DFT results

We ran HSE06+D3(BJ) on C8H8N2O2 (C2/c) (at 1.5 GPa) and found that its theoretical band gap is 3.5 eV. We ran HSE on rhombohedral Y₂CoWO₆ (R3̄, no. 148) (spins antiparallel between neighbouring (101̄1) planes) and found that its largest spin moment on one atom is 2.039 μB. When orthorhombic BaHg₂ (Imma, no. 74) is calculated with HSE, the volume is 32 Å³/atom. When tetragonal LaSb₂ (P4/nmm, no. 129) is calculated with AM05, the density of states within about 0.4 eV of the Fermi level is 0.654 states/eV per atom. We ran WC on a 2D slab of TiCl₃ (ε = +4% along the shortest lattice translation, zero transverse strain) and found that its net magnetic moment is 0.2 μB/atom. When YAlO3 (Pnma) (+3% biaxial strain in the (100) plane, other dimensions held) is calculated with r²SCAN, the mean distance to the nearest neighbour is 2.016 Å, the shortest distance from O to its first shell of neighbours is 1.942 Å and the longest distance from O to its first shell of neighbours is 1.960 Å. We ran optPBE-vdW on hexagonal NbB₂ (under +4.5% shear between [112̄0] and [0001]) and found that its density of states within about 0.2 eV of the Fermi level is 0.366 states/eV per atom, its mean Fermi velocity is 7.696 10⁵ m/s, its energy relative to the unstrained cell is 12.57 meV/atom and its shear stress is 9.353 GPa. We ran LDA on orthorhombic BeZnSe₂ (Pmc2₁, no. 26) and found that its mean electron effective mass is 0.16 m_e. When EuRh2 (Fd-3m) is calculated with BEEF-vdW, the volume is 19 Å³/atom. Measurements on EuRh2 (Fd-3m) find a volume of 17.73 Å³/atom (diffraction). When trigonal In₂Ga₂SSe₅ (P3̄m1, no. 164) is calculated with PBEsol+D3 (remark: doubtful: the average over energy may be far from the value at the Fermi level itself, and can even change the other way), the density of states within about 0.2 eV of the Fermi level is 0.375 states/eV per atom. We ran r²SCAN on tetragonal NaAgZn₂F₆ (P4/mmm, no. 123) (remark: doubtful) and found that its hole mass (harmonic mean over directions) is 1.197 m_e. When rhombohedral Rh₈Al₅Ga₃ (R3, no. 146) is calculated with PET-OMAD-S+D3(BJ) (machine-learned potential), the volume is 13 Å³/atom.